C3Ge4HfSi6 [Cm] by DFT (r2SCAN) -> DOS near EF (about ±0.4 eV) 0.203 states/eV per atom
GaMg2 [P-62c], 8 GPa by DFT-PBEsol -> DOS near EF (about ±0.4 eV) 0.318 states/eV per atom
PbSn4HgSe6 [P2/m], +2% biaxial strain in the (010) plane by DFT (r2SCAN) -> DOS near EF (about ±0.4 eV) 0.199 states/eV per atom, strain energy 4.502 meV per atom, average of the two in-plane principal stresses (tension taken as positive) 1.308 GPa
AlHfPd6 [Cmmm], Cmmm-ordered by hybrid DFT (HSE06) -> DOS near EF (about ±0.4 eV) 0.255 states/eV per atom
L10 PdFe [P4/mmm] by LDA+SOC (remark: not the ground state) -> DOS near EF (about ±0.4 eV) 1.375 states/eV per atom, largest on-site spin moment 2.698 μB, maximum on-site orbital magnetic moment (absolute value) 0.113 μB [measured: ordered moment 3.01 μB (for Fe, extrapolated from room temperature to 0 K, by neutron diffraction)]
LuV4Cu3O12 [Im-3] by GAM -> DOS near EF (about ±0.4 eV) 0.367 states/eV per atom, spin polarization near the Fermi level 77.17 %, largest on-site spin moment 0.957 μB
Ba6Bi3S2 [I4/mmm] by r2SCAN+rVV10 -> DOS near EF (about ±0.4 eV) 0.417 states/eV per atom
Mo3S6Te2Ti [P3m1] by optB86b-vdW -> DOS near EF (about ±0.4 eV) 0.236 states/eV per atom
Ca2Au10AlGa [P-4m2] by DFT-PBEsol -> DOS near EF (about ±0.4 eV) 0.355 states/eV per atom
CrOsRu4V6 [Immm] by hybrid DFT (HSE06) -> DOS near EF (about ±0.4 eV) 0.808 states/eV per atom
Au4In3Sb [P2/c] by DFT-PBEsol (remark: doubtful: it relaxed to a cell whose proportions differ from the given one's by over 8%) -> DOS near EF (about ±0.4 eV) 0.355 states/eV per atom, energy relative to the ordered I4/mmm structure -43.19 meV per atom
Magnéli phase O17Ti9 by DFT (r2SCAN) -> DOS near EF (about ±0.4 eV) 0.512 states/eV per atom
CoFe2Ge8Ni [Immm], +1.6% equibiaxial strain in (010) by DFT-PBEsol -> DOS near EF (about ±0.4 eV) 0.394 states/eV per atom, spin polarization near the Fermi level 21.62 %, largest on-site spin moment 0.679 μB, strain energy 7.814 meV per atom, average of the two in-plane principal stresses (tension taken as positive) 4.524 GPa
CoNb5PtRu5 [Imm2] by hybrid DFT (HSE06) -> DOS near EF (about ±0.4 eV) 0.503 states/eV per atom
Ba3Fe2Se9Sr [P3m1] by WC (remark: not the ground state) -> DOS near EF (about ±0.4 eV) 0.756 states/eV per atom, largest on-site spin moment 2.856 μB
CaMgO10W4 [Amm2], in the unit cell of CaMgV4O10 by hybrid DFT (HSE06) -> DOS near EF (about ±0.4 eV) 0.130 states/eV per atom
Au2FeNi8 [C2/m] by DFT-PBEsol -> DOS near EF (about ±0.4 eV) 1.162 states/eV per atom, spin polarization near the Fermi level -54.51 %, largest on-site spin moment 2.799 μB
HfN8Ti6Zr [Fmmm], sheared by +1.5% between the [100] and [010] axes by mBEEF -> DOS near EF (about ±0.4 eV) 0.399 states/eV per atom
Ag2AlLaPb [I41/amd] by N12 -> DOS near EF (about ±0.4 eV) 0.485 states/eV per atom
As3B2Ga3N3Sb [P31m], 1.5 GPa by PBEsol+D3(BJ) -> DOS near EF (about ±0.4 eV) 0.214 states/eV per atom
CoIr2PtSi2 [P3m1] by DFT-PBEsol -> DOS near EF (about ±0.4 eV) 0.623 states/eV per atom, spin polarization near the Fermi level -24.93 %, largest on-site spin moment 1.050 μB
GaO4Os [P21/c], -1% equibiaxial strain in (100) by v2-sregTM -> DOS near EF (about ±0.4 eV) 0.539 states/eV per atom
Zr3W3C5 [Cm], -2% biaxial strain in the (001) plane by DFT-PBEsol -> DOS near EF (about ±0.4 eV) 0.356 states/eV per atom, strain energy 15.36 meV per atom, average of the two in-plane principal stresses (tension taken as positive) -9.915 GPa
Mo3Nb2Ta [I4/mmm] by DFT-PBEsol -> DOS near EF (about ±0.4 eV) 0.689 states/eV per atom